First-principles data

YTiTaO6 in P312 was studied in DFT-r2SCAN, where its mean atomic volume equals 12.4 Å3/atom.
Ba1 Cu2 Na1 Sb2 in P-3m1 was studied in r2SCAN+rVV10, where its mean atomic volume equals 25.7 Å3/atom.
Cu1 O2 Tm1 in R-3m was studied in r2SCAN+U, where its mean atomic volume equals 14.6 Å3/atom.
Cu2 Ga1 In1 O4 in P-3m1 was studied in DFT-r2SCAN, where its mean atomic volume equals 12.3 Å3/atom.
Within r2SCAN+rVV10, Be2PoTe in P-4m2 is found to have a mean atomic volume of 23.6 Å3/atom.
CaSc4B4ON2 in P-3m1 was studied in DFT-PBEsol, where its mean atomic volume equals 10.9 Å3/atom.
F1 In1 O3 Te1 in Pnma was studied in r2SCAN+rVV10, where its mean atomic volume equals 16.0 Å3/atom. Measurements on F1 In1 O3 Te1 (P21/c) find a volume of 14.35 Å³/atom (293 K, diffraction).
AlSiSe in R-3m was studied in r2SCAN+D4, where its mean atomic volume equals 23.4 Å3/atom.